Simulation summary

| formula | symmetry | case | experimental value | method | remark | result |
|---|---|---|---|---|---|---|
| (100) GeSc2SeTe3 surface | Imm2 | film thickness 5.7 Å | - | DFT-PBEsol | - | VBM depth below vacuum 4.83 eV |
| (11-20) SeSn2Te surface | R-3m | film thickness 4.3 Å | - | DFT-r2SCAN | - | VBM depth below vacuum 4.89 eV |
| magnesium cadmium telluride MgCd2Te3 | P3m1 | (11-20) surface plane, film thickness 4.7 Å | - | HSE06@PBE | - | VBM depth below vacuum 6.04 eV |
| HfSe2Te2Zr | Pm | sheet, 2 monolayers | - | PBE+D3(BJ) | doubtful | WF 4.91 eV |
| intermetallic CaAg | R-3m | - | - | DFT-r2SCAN | - | calculated band gap Eg 0.00 eV |
| (001) SSe surface | P4/mmm | film thickness 8.2 Å | - | vdW-DF2 | - | average DOS within approximately ±0.2 eV of the Fermi level 0.556 states/eV per atom |
| titanium molybdenum nitride TiMoN2 | P-6m2 | (11-20) surface plane, film thickness 5.7 Å | - | DFT-PBE | - | average DOS within approximately ±0.2 eV of the Fermi level 0.867 states/eV per atom |
| rocksalt ITl | - | - | ITl (Cmcm): band gap = 2.79 eV | PBE0@PBE | - | calculated smallest direct gap 3.476 eV |
| lead bromide PbBr2 | Pnma | - | - | rev-vdW-DF2 | - | mh* (harmonic average over directions) 1.079 m_0 |
| orthorhombic Al6Mn | - | ruthenium-on-manganese substitution, 1 out of 4 | - | MACE-MPA-0 (machine-learned potential) | - | substitution energy -1.00 eV |
| niobium molybdenum nitride Nb2MoN3 | Cmcm | neutral vacant niobium site, 36 atoms/cell | - | DFT-PBE | - | average DOS within approximately ±0.4 eV of the Fermi level 0.261 states/eV per atom |
| GeNiPdSi | P2_1/m | - | - | DFT-PBEsol | - | unit-cell edge length a 5.463 Å; cell parameter along the b axis 3.445 Å; cell length c 5.910 Å; theoretical density 7.937 g cm⁻³; mean NN distance 2.341 Å; cell angle beta (conventional cell) 90.33 deg |
| Ge3Si5 | Pmm2 | bismuth-on-germanium substitution (site 2 of 2), (001)-oriented, in-plane biaxial strain of +1.5%, 1 of 12 sites doped | - | DFT-PBEsol | - | unit-cell edge length a 3.969 Å; cell parameter along the b axis 7.935 Å; cell length c 5.500 Å; average of the 4 shortest interatomic distances from the doping site 2.657 Å; relative change in volume per atom 0.756 % |
| I2La2P | P-3m1 | sheet, 2 monolayers | - | PBE+D3(BJ) | - | average DOS within approximately ±0.2 eV of the Fermi level 0.366 states/eV per atom |
| gold thallium selenide AuTlSe2 | I-4m2 | (100) surface plane, film thickness 5.5 Å | - | DFT-r2SCAN | - | average DOS within approximately ±0.2 eV of the Fermi level 0.709 states/eV per atom |
| (001) α-cristobalite-like CO2 surface | - | film thickness 4.2 Å | - | B3LYP | - | calculated band gap Eg 7.56 eV |
| hexagonal LiZnSb | P63mc | (10-10) surface, 11.6 Å film | - | SCAN | doubtful: it includes the strain energy of another functional's geometry | surface energy σ 0.86 J/m2 |
| orthorhombic MgGeN2 | Pna21 | (010) surface, 6.6 Å film | - | DFT-PBEsol | - | surface energy σ 1.79 J/m2 |
| scandium indium aluminum nitride ScIn3AlN5 | R3m | neutral vacant nitrogen site (site 2 of 5), 30 atoms/cell | - | DFT-PBEsol | - | calculated largest eigenvalue gap in the neighborhood of the Fermi level 0.825 eV; calculated E_gap (HOMO-LUMO) 0.000 eV |
| (110) antifluorite K2O surface | Fm-3m | film thickness 9.0 Å | - | DFT-PBEsol | - | VBM depth below vacuum 2.47 eV |
| (010) orthorhombic GeNi surface | Pnma | film thickness 3.5 Å | - | DFT-PBE | - | surface energy σ 1.19 J/m2 |
| GeO4Zr | Cmmm | - | GeO4Zr (I41/a): volume = 10.41 Å³/atom (diffraction) | SevenNet-0+D3(BJ) (machine-learned potential) | - | average volume per atom 11.3 Å^3/atom |
| trigonal Te | P3_221 | antimony at a substitutional site, doped with 11.1% antimony | - | r²SCAN+D3(BJ) | - | unit-cell edge length a 4.478 Å; cell length c 5.747 Å; average of the 2 shortest interatomic distances from the doping site 2.874 Å; relative change in volume per atom -3.323 % |
| S3SeW2 | Pm | - | - | r²SCAN+rVV10 | doubtful | effective mass of electrons 0.55 m_0 |
| NbWMo | Fmm2 | - | - | DFT-r2SCAN | - | average DOS within approximately ±0.2 eV of the Fermi level 0.466 states/eV per atom; average Fermi velocity 8.093 10⁵ m/s |
| WRh3 | P63/mmc | (0001) surface, 10.8 Å film | - | DFT-PBE | - | average DOS within approximately ±0.2 eV of the Fermi level 1.105 states/eV per atom |
| (11-20) C3GeSi3Sn surface | R3m | film thickness 8.4 Å | - | DFT-r2SCAN | - | CBM depth below vacuum 4.47 eV |
| O4SiSn | P-42_1m | - | - | HSE06@PBE | - | calculated band gap Eg 3.58 eV |
| (10-10) wurtzite GaN surface | P6_3mc | film thickness 11.2 Å | bulk GaN (wurtzite, P63mc): band gap = 3.39 eV (298 K) | HSE06@PBE | - | calculated smallest direct gap 2.663 eV |
| (001) intermetallic AgAl surface | I4_1/amd | film thickness 12.5 Å | - | DFT-PBE | doubtful | average DOS within approximately ±0.2 eV of the Fermi level 0.452 states/eV per atom |
| Cd2MgSeTe2 | P3m1 | - | - | DFT-PBE | - | average volume per atom 33.3 Å^3/atom |
| (100) intermetallic Pd3Ag surface | I4/mmm | film thickness 3.9 Å | - | DFT-PBEsol | - | mean NN distance 2.679 Å; film thickness (nucleus to nucleus) 2.506 Å; minimum interatomic distance 2.647 Å |